## V2GeC (space group P63/mmc)
revPBE results
a-axis lattice constant: 3.017 Å
c: 12.282 Å
experiment: a = 3.003 Å (powder, X-ray diffraction)

## SrMg3SiN4 (space group I41/a)
AM05 results
formation energy: -0.98 eV atom⁻¹

## trirutile CoSb2O6
optB88-vdW results
average volume per atom: 11.6 A^3/atom
experiment: volume = 11.14 Å³/atom (diffraction)

## rutile SnO2 (space group P42/mnm)
revPBE+D3 results
isotropic modulus of rigidity: 83.6 GPa
tensile modulus (isotropic): 217 GPa
ν (polycrystalline): 0.299
c11: 215 GPa
c12: 157 GPa
c13: 133 GPa
experiment: shear modulus = 101.8 GPa (single crystal, average of measured elastic constants), Young's modulus = 236 GPa (298 K), Poisson's ratio = 0.29 (298 K), C11 = 261.7 GPa (cassiterite (rutile structure), 298 K), C12 = 177.2 GPa (cassiterite (rutile structure), 298 K), C13 = 155.5 GPa (cassiterite (rutile structure), 298 K)

## LiCrGe2O6 (space group P21/c)
SCAN results
a-axis lattice constant: 9.530 Å
lattice constant b: 8.729 Å
c: 5.337 Å
lattice angle β: 103.06 deg
experiment: a = 9.792, b = 8.715, c = 5.335 Å (monoclinic pyroxene, low-temperature, 2 K, neutron powder diffraction, on the paper's own axes)

## Fe2GeO4 (space group Fd-3m)
HSEsol results
computed bandgap energy: 2.05 eV
experiment: optical gap = 2.3 eV (spinel, single crystal, approximate, optical absorption edge)

## K2Si2O5 (space group Cc)
r²SCAN results
a-axis lattice constant: 16.424 Å
lattice constant b: 11.256 Å
c: 9.951 Å
lattice angle β: 116.15 deg

## L12 Mn3Ir
r2SCAN+D4 results
net magnetization: 0.92 μB/atom

## B1 RbI
revPBE+D3 results
static relative permittivity: 5.1
experiment: static permittivity = 5 (NaCl type)

## SmNbO4 (space group C2/c)
PBE0 results
formation energy: -3.30 eV atom⁻¹

## Pd2Al (space group Pnma)
optB88-vdW results
formation energy: -0.83 eV atom⁻¹

## Co2SiO4 (space group Pnma)
r2SCAN0 results
spin moment of cobalt: 2.66 μ_B
experiment: ordered moment = 3.3 μB (olivine, for Co, neutron diffraction)